First-principles data

Measurements on InSe (R3m) find a band gap of 1.25 eV (γ, single crystal, 298 K, PL peak energy, exfoliated multilayer flake about 20 nm thick, photoluminescence). gamma-InSe (space group R3m, rhombohedral) was studied in HSE06@PBE, where its calculated band gap equals 1.0 eV.
Within HSE06+D3, Hf2PtSe4Te2 (space group Cm) is found to have a cell parameter a of 19.05 Å, a length of lattice vector b of 3.799 Å, a unit-cell parameter c of 6.405 Å, a crystallographic density Dx of 8.050 g/cm^3, an average nearest-neighbor distance of 2.607 Å and a ∠(a, c) of the conventional cell of 91.07 degrees.
AlGa7P2Sb6 (space group R3m, rhombohedral) was studied in GGA-PBEsol, where its enthalpy of formation equals -0.1 eV/atom.
A slab model of the (110) surface of Cu3RuY4 (about 7 Å thick) was studied in GGA-PBEsol, where its work function φ equals 3.4 eV.
As measured, GeI2 (P-6m2) has a volume of 32.94 Å³/atom (diffraction). Within DFT-LDA, GeI2 (space group P63mc) is found to have an average volume per atom of 33 Å3/atom.
Within r2SCAN meta-GGA, tin on the antimony site in AlHf4C2Sb (space group P-6m2, hexagonal) (1 in 4) is found to have a cell parameter a of 3.313 Å, a unit-cell parameter c of 14.18 Å, an average distance from the dopant site to its 12 nearest neighbors of 3.163 Å and a ΔV_atom/V_atom of -0.058 %.
Within GGA-PBEsol, a neutral oxygen-site vacancy (4-fold site) in pyrochlore Mn2Sb2O7 (44-atom cell) (remark: not the ground state) is found to have a near-Fermi-level density of states (DOS, window half-width ≈ 0.4 eV) of 0.102 states/eV per atom, a spin polarization around the Fermi energy of -39.84 %, a total spin moment per cell of 40.02 Bohr magnetons and a maximum site-projected spin moment of 4.310 Bohr magnetons.
Measurements on ZnSiP2 (chalcopyrite, I-42d) find a band gap of 2.1 eV (earlier experiments on single crystals). ZnSiP2 (space group C2) was studied in GGA-PBEsol, where its calculated band gap equals 0.7 eV.